Calculated properties

Compound, Space group, Case, Method, Result, experiment
Ti₃Cr₃Al₂C₄, P3m1, "Nb at the Ti position (Nb_Ti) (site 3 of 3), 16.7% Nb doping", PBE, cell length a 3.011 angstrom; c-axis lattice parameter 17.87 angstrom; mean dopant–neighbour distance over the 6 closest atoms 2.228 angstrom; ΔV/V (per-atom volumes) 1.011 %, -
Lu₂Si₃N₄O₃, P-42₁m, -, PBE, cell length a 7.586 angstrom; c-axis lattice parameter 4.889 angstrom; crystallographic density Dx 6.354 g/cm^3; mean nearest-neighbour (NN) spacing 1.794 angstrom; minimum interatomic distance 1.653 angstrom, -
Mo3Al5, Pmmm, "Nb substituting for Mo (next to 8 Al and 4 Mo), 8.33% Nb", PBEsol, cell length a 3.581 angstrom; lattice parameter b 4.141 angstrom; c-axis lattice parameter 8.088 angstrom; mean dopant–neighbour distance over the 12 closest atoms 2.820 angstrom; ΔV/V (per-atom volumes) 0.619 %, -
Pb₃GeSn₂, P3m1, -, PBE, cell length a 4.748 angstrom; c-axis lattice parameter 11.74 angstrom; crystallographic density Dx 6.750 g/cm^3; mean nearest-neighbour (NN) spacing 2.854 angstrom; minimum interatomic distance 2.787 angstrom, -
Si₂CGe, P-4m2, -, PBEsol, cell length a 3.426 angstrom; c-axis lattice parameter 5.083 angstrom, -
Sb₂SeTe₂, -, freestanding sheet, PBE, cell length a 4.229 angstrom; thickness excluding van der Waals radii 7.285 angstrom, -
AgSbO₃, Fd-3m, -, r2SCAN, cell length a 10.29 angstrom, a = 10.23 Å (cubic)
AlB3P2As2, R3m, "Se substituting for As (3-fold site), 1 in 8", LDA, cell length a 3.408 angstrom; c-axis lattice parameter 34.27 angstrom; mean dopant–neighbour distance over the 3 closest atoms 2.158 angstrom; ΔV/V (per-atom volumes) 0.284 %, -
GaAl₂P₃, P3m1, "Ge at the Ga position (Ge_Ga), 25% Ge doping", PBEsol, cell length a 3.870 angstrom; c-axis lattice parameter 9.425 angstrom; mean dopant–neighbour distance over the 4 closest atoms 2.387 angstrom; ΔV/V (per-atom volumes) 0.100 %, -
Sn2S3Te, P3m1, "As substituting for Te, 1 in 4", PBE+D3(BJ), cell length a 3.713 angstrom; c-axis lattice parameter 12.09 angstrom; mean dopant–neighbour distance over the 3 closest atoms 2.700 angstrom; ΔV/V (per-atom volumes) -1.222 %, -
ordered Mg₂Si₀.₂₅Ge₀.₇₅, Pm-3m, "Bi at the Mg position (Bi_Mg), sublattice concentration 1/16", PBE, cell length a 6.465 angstrom; mean dopant–neighbour distance over the 4 closest atoms 2.909 angstrom; ΔV/V (per-atom volumes) 3.200 %, -
YScAlN₃, P3m1, "C at the N position (C_N) (next to 3 Sc and 3 Y), sublattice concentration 1/12", PBE, cell length a 3.215 angstrom; c-axis lattice parameter 7.820 angstrom; mean dopant–neighbour distance over the 6 closest atoms 2.341 angstrom; ΔV/V (per-atom volumes) 0.967 %, -
Y₂LuScO₆, P3m1, "F at the O position (F_O) (next to 1 Lu and 3 Y), sublattice concentration 1/18", PBE, cell length a 3.588 angstrom; c-axis lattice parameter 11.63 angstrom; mean dopant–neighbour distance over the 4 closest atoms 2.327 angstrom; ΔV/V (per-atom volumes) 1.166 %, -
ordered Si₀.₅Ge₀.₅, P3m1, "Sb at the Ge position (Sb_Ge) (site 3 of 8), 4.17% Sb doping", PBEsol, cell length a 3.925 angstrom; c-axis lattice parameter 25.78 angstrom; mean dopant–neighbour distance over the 4 closest atoms 2.618 angstrom; ΔV/V (per-atom volumes) 1.282 %, -
ordered Ge₀.₂₅Si₀.₇₅O₂, C2, "Al at the Si position (Al_Si) (site 1 of 2), sublattice concentration 1/6", r2SCAN, cell length a 7.178 angstrom; lattice parameter b 7.176 angstrom; c-axis lattice parameter 6.948 angstrom; mean dopant–neighbour distance over the 4 closest atoms 1.732 angstrom; ΔV/V (per-atom volumes) 3.795 %, -
Ta2VN3, P3, "Ti substituting for Ta (site 2 of 4), 25% Ti", PBE, cell length a 5.112 angstrom; c-axis lattice parameter 5.665 angstrom; mean dopant–neighbour distance over the 6 closest atoms 2.148 angstrom; ΔV/V (per-atom volumes) -1.946 %, -
Au2PTe3I2, Pm, "Se substituting for Te (site 3 of 3), under -1% of biaxial strain in the (001) plane (on the ordered crystal's own axes), 16.7% Se", PBE, cell length a 4.537 angstrom; lattice parameter b 4.027 angstrom; c-axis lattice parameter 13.12 angstrom; mean dopant–neighbour distance over the 3 closest atoms 2.593 angstrom; ΔV/V (per-atom volumes) -1.461 %, -
LaPd₂Al₂, P4/nmm, -, PBEsol, cell length a 4.402 angstrom; c-axis lattice parameter 9.967 angstrom; crystallographic density Dx 6.978 g/cm^3; mean nearest-neighbour (NN) spacing 2.666 angstrom; minimum interatomic distance 2.488 angstrom, "a = 4.439, c = 9.915 Å (tetragonal CaBe2Ge2 type, powder X-ray diffraction)"
ordered W₀.₅Mo₀.₅Al₅, P312, "Pb at the Al position (Pb_Al) (site 1 of 5), 10% Pb doping", PBE, cell length a 5.043 angstrom; c-axis lattice parameter 9.027 angstrom; mean dopant–neighbour distance over the 12 closest atoms 2.923 angstrom; ΔV/V (per-atom volumes) 7.042 %, -
Ga₅P₂As₂Sb, Cm, "Hg at the Ga position (Hg_Ga) (next to 3 P and 1 Sb), sublattice concentration 1/15", PBE, cell length a 7.029 angstrom; lattice parameter b 4.061 angstrom; c-axis lattice parameter 16.94 angstrom; mean dopant–neighbour distance over the 4 closest atoms 2.625 angstrom; ΔV/V (per-atom volumes) 0.771 %, -
rocksalt GaAs, Fm-3m, -, PBE, cell length a 5.398 angstrom; crystallographic density Dx 6.108 g/cm^3; mean nearest-neighbour (NN) spacing 2.699 angstrom; avg. distance from Ga to its 6 NNs 2.699 angstrom, "GaAs (cubic, F-43m): density 5.32 g/cm³ (298 K)"
ordered Hf₀.₅Zr₀.₅O₂, P2₁, -, PBE, "cell length a 5.079 angstrom; lattice parameter b 5.108 angstrom; c-axis lattice parameter 5.297 angstrom; crystallographic density Dx 8.065 g/cm^3; mean nearest-neighbour (NN) spacing 2.077 angstrom; ∠(a, c) of the conventional cell 90.06 deg", -
Pt₆ZnSn, P4/mmm, -, PBE, cell length a 5.646 angstrom; c-axis lattice parameter 4.000 angstrom, -
ordered ZnS₀.₈Se₀.₂, Cm, "Ga at the Zn position (Ga_Zn) (site 3 of 5), sublattice concentration 1/15", PBE, cell length a 6.768 angstrom; lattice parameter b 3.905 angstrom; c-axis lattice parameter 16.18 angstrom; mean dopant–neighbour distance over the 4 closest atoms 2.526 angstrom; ΔV/V (per-atom volumes) 1.709 %, -
ordered SnS₀.₂₅Se₁.₇₅, Pm, -, r2SCAN+D3(BJ), cell length a 6.593 angstrom; lattice parameter b 3.809 angstrom; c-axis lattice parameter 12.37 angstrom, -
GeSe₂, P-3m1, -, rev-vdW-DF2, cell length a 3.624 angstrom; c-axis lattice parameter 6.061 angstrom, -
NbMoSe4, P-6m2, -, rev-vdW-DF2, cell length a 3.386 angstrom; c-axis lattice parameter 12.67 angstrom, -
ordered Sc₀.₈₇₅Al₀.₁₂₅N, Cmmm, "Mg at the Sc position (Mg_Sc) (site 3 of 3), sublattice concentration 1/14", LDA, cell length a 6.210 angstrom; lattice parameter b 17.57 angstrom; c-axis lattice parameter 3.102 angstrom; mean dopant–neighbour distance over the 6 closest atoms 2.264 angstrom; ΔV/V (per-atom volumes) -0.243 %, -
CuAl₃, R-3m, -, PBEsol, cell length a 2.794 angstrom; c-axis lattice parameter 26.27 angstrom; crystallographic density Dx 4.054 g/cm^3; mean nearest-neighbour (NN) spacing 2.635 angstrom; minimum interatomic distance 2.582 angstrom, -
ordered Hf₀.₄Zr₀.₆N, C2/m, -, PBE, cell length a 5.600 angstrom; lattice parameter b 3.235 angstrom; c-axis lattice parameter 13.36 angstrom, -
ordered Ga₀.₅Al₀.₅P, P1, -, LDA, cell length a 3.836 angstrom; lattice parameter b 8.565 angstrom; c-axis lattice parameter 10.14 angstrom, -
wurtzite AlN, -, -, LDA, cell length a 3.095 angstrom; c-axis lattice parameter 4.953 angstrom, "a = 3.111, c = 4.974 Å (hexagonal, ceramic, after sintering at 4.95 GPa and 1700 C, X-ray diffraction)"